Crystal; Symmetry; Theory; V/N [Å^3/atom]; expt.
A7 P; R-3m; r2SCAN+D4; 15.6; P (Cmce): volume = 19.03 Å³/atom (293 K, diffraction)